TeO3 (P6322) was studied in r2SCAN+rVV10, where its volume equals 10.8 Å³ per atom. When TeO3 (R-3c) is measured, the volume is 11.35 Å³/atom (diffraction).